According to r²SCAN, Zr6Bi2P (P-62m) has a phonon-limited resistivity at 300 K of 140.0 μΩ cm.

According to r²SCAN, Sc8As4PS3 (R-3m) has a phonon-limited resistivity at 300 K of 17.0 μΩ cm.

At the r²SCAN level, hexagonal LuNiAl (P-62m, #189) shows a phonon-limited resistivity at 300 K of 27.0 μΩ cm.

At the r²SCAN level, hexagonal ScZnGe (P6_3/mmc, #194) shows a phonon-limited resistivity at 300 K of 32.0 μΩ cm.

According to r²SCAN, SrNi2Ge2 (I4/mmm) has a phonon-limited resistivity at 300 K of 39.0 μΩ cm.

According to PBEsol with spin–orbit coupling, α-diplatinum silicide has a phonon-limited resistivity at 300 K of 5.3 μΩ cm. Experimentally, Pt2Si (I4/mmm) has a resistivity of 35.2 μΩ cm (film, 295 K, four-point probe).

According to r²SCAN, NaAlSi (P4/nmm) has a phonon-limited resistivity at 300 K of 140.0 μΩ cm. Experiment gives it a resistivity of 1660 μΩ cm (tetragonal anti-PbFCl type, in the basal plane, 300 K, electrical transport).

At the r²SCAN level, Ta4NiP (P4/mcc) shows a phonon-limited resistivity at 300 K of 58.0 μΩ cm.

According to GGA-PBEsol, cubic Fe13Si3 (Pm-3m, #221) has a phonon-limited resistivity at 300 K of 31.0 μΩ cm.

According to r²SCAN, SrMg2Au (Cmcm) has a phonon-limited resistivity at 300 K of 18.0 μΩ cm.

At the PBEsol with spin–orbit coupling level, trigonal platinum monoboride (P-3m1, #164) shows a phonon-limited resistivity at 300 K of 17.0 μΩ cm.

At the r²SCAN level, trigonal PdAuBi2 (P-3m1, #164) shows a phonon-limited resistivity at 300 K of 17.0 μΩ cm.

According to PBEsol with spin–orbit coupling, Ir4SiP (P4/mmm) has a phonon-limited resistivity at 300 K of 8.5 μΩ cm.

According to r²SCAN, C49 TiSi2 (Cmcm) has a phonon-limited resistivity at 300 K of 17.0 μΩ cm. In experiments on TiSi2 (Cmcm), the resistivity is 60 μΩ cm (C49).

According to PBEsol with spin–orbit coupling, rhombohedral Ni3Sn4 (R-3m, #166) has a phonon-limited resistivity at 300 K of 7.1 μΩ cm. Experimentally, Ni3Sn4 (monoclinic, C2/m) has a resistivity of 28.5 μΩ cm.

At the r²SCAN level, ScPdPt2 (P4/mmm) shows a phonon-limited resistivity at 300 K of 16.0 μΩ cm.

According to r²SCAN, tetragonal YSi3 (I4/mmm, #139) has a phonon-limited resistivity at 300 K of 39.0 μΩ cm.

At the r²SCAN level, tetragonal LaRu2Al2B (P4/mmm, #123) shows a phonon-limited resistivity at 300 K of 28.0 μΩ cm.

According to r²SCAN, tetragonal ThRh2B2C (I4/mmm, #139) has a phonon-limited resistivity at 300 K of 13.0 μΩ cm.

At the r²SCAN level, Ba3Zn2Si4 (C2/m) shows a phonon-limited resistivity at 300 K of 85.0 μΩ cm.

According to PBEsol with spin–orbit coupling, orthorhombic Ta4NbRh (Cmmm, #65) has a phonon-limited resistivity at 300 K of 13.0 μΩ cm.

According to r²SCAN, L12 TiPt3 (Pm-3m, #221) has a phonon-limited resistivity at 300 K of 14.0 μΩ cm.

At the PBEsol with spin–orbit coupling level, SnP3 (R-3m) shows a phonon-limited resistivity at 300 K of 34.0 μΩ cm.

According to PBEsol with spin–orbit coupling, tetragonal Sr2MgAu4Al3 (P-4m2, #115) has a phonon-limited resistivity at 300 K of 42.0 μΩ cm.

At the r²SCAN level, Sc2Ti2N3 (C2/m) shows a phonon-limited resistivity at 300 K of 44.0 μΩ cm.

At the r²SCAN level, tetragonal Nb4NiP (P4/mcc, #124) shows a phonon-limited resistivity at 300 K of 72.0 μΩ cm.

According to r²SCAN, tetragonal CoNiSi4 (P4/mmm, #123) has a phonon-limited resistivity at 300 K of 6.3 μΩ cm.

At the r²SCAN level, rhombohedral Zr5C3As2 (R-3m, #166) shows a phonon-limited resistivity at 300 K of 35.0 μΩ cm.

At the r²SCAN level, tetragonal SmAuSb2 (P4/nmm, #129) shows a phonon-limited resistivity at 300 K of 28.0 μΩ cm.

According to r²SCAN, tetragonal tungsten digermanide (I4/mmm, #139) has a phonon-limited resistivity at 300 K of 27.0 μΩ cm.

At the PBEsol with spin–orbit coupling level, HfRuIrIn (F-43m) shows a phonon-limited resistivity at 300 K of 15.0 μΩ cm.

According to r²SCAN, MoRhP (Pnma) has a phonon-limited resistivity at 300 K of 59.0 μΩ cm.